Simulation summary

Q: What does r2SCAN+rVV10 give for RhNi₂ [#164] (remark: doubtful: it includes the strain energy of another functional's geometry)?
A: The energy of formation is 0.05 eV/atom.

Q: What does HSE06 give for Cd₄Pb₂S₃Se₃ [#156]?
A: The calculated smallest direct gap is 2.023 eV.

Q: What does PBE give for MgMnOSe [#6]?
A: The largest spin moment on one atom is 4.096 μB.

Q: What does PBEsol give for β-Si₃N₄ [#176] (remark: doubtful: it includes the strain energy of another functional's geometry)?
A: The energy of formation is -1.38 eV/atom.
As measured, Si3N4 (P63/m) has a formation enthalpy of -828 kJ/mol (powder, 298.15 K, fluorine combustion calorimetry).

Task: estimate the GFN1-xTB (tight binding) result for 39R-SiC.
Answer: volume 11.3 Å³/atom
In experiments on SiC (P3m1), the volume is 10.34 Å³/atom (diffraction).

Q: What does PET-OMat-S (machine-learned potential) give for K₄BeP₂ [#166]?
A: The energy of formation is -0.39 eV/atom.

Q: What does r2SCAN give for Mg₂CdWO₆ [#44]?
A: The energy of formation is -2.17 eV/atom.

Q: What does PBEsol+U give for ScCu₂GaO₄ [#164] (ε_biax = +3% in the (0001) plane)?
A: The calculated band gap is 0.78 eV.

Q: What does PBEsol give for AgCuAl [#156]?
A: The density of states within about 0.2 eV of the Fermi level is 0.294 states/eV per atom, the mean Fermi velocity is 9.305 10⁵ m/s, the Drude plasma energy (mean over directions) is 7.616 eV, the Drude plasma energy (in the basal plane) is 7.347 eV, the Drude plasma energy (along c) is 8.127 eV and the resistivity times mean free path, ρλ (mean over directions) is 9.125 10⁻¹⁶ Ω m².

Task: estimate the PBEsol result for Zn4SeS3 [P-43m].
Answer: lowest optical phonon at the zone centre (negative if imaginary) 83.52 cm⁻¹, mean electronic relative permittivity 6.379, long-wavelength refractive index (mean over directions) 2.526 and birefringence (extraordinary less ordinary index) 0.000

Task: estimate the PBEsol result for Li₂Co₃Ni₃C₂ [#115].
Answer: density 6.468 g/cm³, mean distance to the nearest neighbour 1.993 Å, lattice constant a 3.685 Å, lattice constant c 7.387 Å and mean distance from the Li site to its 12 nearest neighbours 2.608 Å

Q: What does PBE+D3(BJ) give for LiCuBr₂ [#115]?
A: The lowest optical phonon at the zone centre (negative if imaginary) is 75.87 cm⁻¹, the mean electronic relative permittivity is 4.075 and the long-wavelength refractive index (mean over directions) is 2.019.

Q: What does SevenNet-0 (machine-learned potential) give for Ni₃B [#167]?
A: The volume is 10.0 Å³/atom.
When Ni3B (Pnma) is measured, the volume is 9.48 Å³/atom (293 K, diffraction).

Task: estimate the LDA result for Bi₂S₂ICl [#31].
Answer: mean electron mass 0.39 m_e

Task: estimate the PBE+U result for BaFe₂As₂O₈ [#148].
Answer: largest spin moment on one atom 3.790 μB

Q: What does PBEsol give for hcp Cu?
A: The volume is 11.3 Å³/atom.
Experiment gives Cu (Fm-3m) a volume of 11.81 Å³/atom (diffraction).

Task: estimate the PET-OMat-S (machine-learned potential) result for Ca3Cu2O4Cl2 [I4/mmm] (+2.4% uniaxial strain along [001]).
Answer: energy relative to the unstrained cell 0.765 meV/atom and uniaxial stress, positive in tension 0.658 GPa

Q: What does PBE give for Ge₃N₄ [#220] (ε_biax = -0.75% in the (111) plane)?
A: The mean electron mass is 0.22 m_e.

Q: What does SevenNet-0 (machine-learned potential) give for Sc₂Al₂C₂Si [#160]?
A: The energy of formation is -0.05 eV/atom.

Q: What does PBEsol give for SiGe₅P₈ [#6] (remark: doubtful: it includes the strain energy of another functional's geometry)?
A: The energy of formation is 0.24 eV/atom.

Task: estimate the PBEsol result for K₂GeAs₂ [#72].
Answer: hole mass (harmonic mean over directions) 0.932 m_e

Q: What does PBE+D3 give for GaInSb2 [P3m1]?
A: The density of states within about 0.2 eV of the Fermi level is 0.020 states/eV per atom.

Q: What does TASK give for SnCdSe₂ [#156] (in the unit cell of PbCdSe₂)?
A: The calculated band gap is 1.63 eV.

Q: What does LDA give for Pb₅CdS₄Se₂ [#38]?
A: The volume is 24.9 Å³/atom.

Task: estimate the PBEsol result for TiHfCN [#6].
Answer: density of states within about 0.4 eV of the Fermi level 0.294 states/eV per atom

Task: estimate the PBEsol result for Ag₄PdNiSn₂ [#6].
Answer: energy of formation -0.09 eV/atom

Q: What does r2SCAN+D3(BJ) give for BiNbTe₄ [#11] (under 1 GPa pressure)?
A: The volume is 29.2 Å³/atom.

Task: estimate the r2SCAN result for Cd₅S₄Se [#8].
Answer: energy of formation -0.78 eV/atom

Task: estimate the PBE result for Hf2VN3 [Immm] (spins ferromagnetic).
Answer: density of states within about 0.4 eV of the Fermi level 0.421 states/eV per atom, spin polarisation near the Fermi level 16.63 % and largest spin moment on one atom 1.299 μB

Q: What does PET-OMAD-S (machine-learned potential) give for Co₃NiSi₈ [#12] ([010] axis strained uniaxially by +0.5%)?
A: The energy relative to the unstrained cell is 0.205 meV/atom and the uniaxial stress, positive in tension is 1.092 GPa.

Task: estimate the PBE result for Pt₃Ir₅Si₄ [#156] (remark: doubtful: it includes the strain energy of another functional's geometry).
Answer: energy of formation -0.41 eV/atom

Task: estimate the PBEsol result for Nb6WC2O5 [P3m1].
Answer: volume 11.7 Å³/atom